First-principles data

crystal & symmetry & case & method & remark & result & expt. \\
\hline
orthorhombic TlCu$_4$Ga$_3$Cl$_{16}$ & C222 & - & PBE0 & - & theoretical band gap with SOC 3.05 eV; ρ$_{calc}$ 3.05 g/cc & - \\
monoclinic NiCo$_2$Se$_4$ & - & - & r²SCAN & - & formation energy -0.31 eV/atom & - \\
hexagonal ErIr₃B₂ & P6/mmm, #191 & Hᵢ & r²SCAN & 4f moments left out & interstitial hydrogen binding energy -0.59 eV; volume change on inserting one H atom 3.2 Å^3; M$_{tot}$(host cell + one H atom) − M$_{tot}$(host cell) 0.00 Bohr magnetons & - \\
rhombohedral LiBa$_2$Ir$_3$ & R$\bar{3}$m & - & PBE & - & formation energy -0.12 eV/atom & - \\
GaAs with 1.3×10¹⁴ cm⁻³ Cd at +0.315% strain & - & - & effective-mass theory with HSE06 parameters and dopant level, in ionisation statistics & - & dopant freeze-out temperature 44.4 K & - \\
orthorhombic CeIr & Cmcm & - & r2SCAN+rVV10 & - & ρ$_{calc}$ 12.83 g/cc; formation energy with respect to competing phases -71 meV atom⁻¹; cohesive energy E$_c$ 6.79 eV/atom; D(E$_F$) 1.08 per eV per atom & - \\
tetragonal Cs$_3$PdH$_5$ & P4/mbm & - & PET-MAD corrected by r2SCAN, by classical dynamics & an upper limit & log10 of the H tracer diffusion coefficient (or its upper bound) at 600 K with 2% H vacancies, from MD with a DFT-corrected potential -7.92 cm²/s; log H-ion conductivity (or upper bound) at 600 K with 2% H vacancies -3.11 log₁₀ of S/cm & - \\
Si: silicon with 3 Ag and 1 H added, structure bf282e & - & - & PBEsol & - & net change in energy since the start -1.92 eV & - \\
triclinic RuSi$_4$P$_4$ & P1 & - & HSE06 & - & theoretical band gap 2.23 eV & band gap 1.9 eV (powder, diffuse reflectance) \\
HO–Si(O)(O)–O–Si–CH3 dimers at +1% strain & - & - & r2SCAN ΔSCF with a full core hole & - & O 1s BE shift 1.02 eV; Si 2p binding energy shift of the right atom 1.16 eV & - \\
tetragonal Mg$_2$SeS & P4/mmm & - & HSE06 & - & theoretical smallest direct gap 3.21 eV & - \\
Sr(OH)Cl & P63mc & - & r²SCAN & - & formation energy -2.35 eV/atom & - \\
CrIr & Pmma & no spin & r²SCAN & - & volume 12.8 Å³/atom & - \\
tetragonal Tl$_5$OBr$_3$ & I4/mcm & - & HSE06 & - & theoretical band gap 1.51 eV & - \\
Ce3Ni2B2N3 & I4/mmm & - & r2SCAN+rVV10 & - & maximum atomic magnetic moment μ$_{max}$ 0.49 Bohr magnetons; magnetization 0.17 T; Fermi-level spin polarization magnitude 10 %; FM stabilisation energy against the most favourable competing order 1 meV per magnetic atom & - \\
tetragonal NaHf$_3$Pd$_4$Pt & P4/nmm & - & r2SCAN+rVV10 & - & volume 18.3 Å³/atom & - \\